Calculated properties

[HSE06@PBE] tetragonal Zr2GeSiO8 (I-4, no. 82): calculated bandgap = 6.21 eV
[PBE+D3(BJ)] rhombohedral ErAuH2F2 (R3m, no. 160): magnetization M = 0.47 μB/atom
[PBE+D3(BJ)] orthorhombic AlB5P6 (Amm2, no. 38), under an applied pressure of 4 GPa: density of electronic states g(E) within roughly 0.4 eV on either side of the Fermi level = 0.100 states/eV per atom
[PBE] Ca3Mn2O7 (Cmcm), -3.6% uniaxial strain along [001], other dimensions held (remark: doubtful: the result may have an error that comes from the set-up or the analysis): conduction-band effective mass = 0.94 mₑ
[PBEsol] orthorhombic RuCu2Al6 (Cmmm, no. 65): calculated bandgap = 0.00 eV
[vdW-DF-cx] 2H-tungsten(IV) selenide: cell volume per atom = 20.2 Å³/atom [measured: volume = 20.26 Å³/atom (diffraction)]
[SCAN] monoclinic ordered Zr0.25Ti0.75Si (Pm, no. 6): density of electronic states g(E) within roughly 0.2 eV on either side of the Fermi level = 0.283 states/eV per atom
[SevenNet-l3i5 (machine-learned potential)] V2TaMoO8 (Cmmm), -1.5% uniaxial strain along [100]: strain energy per atom = 0.998 meV atom⁻¹, σ (uniaxial, tension positive) = -3.165 GPa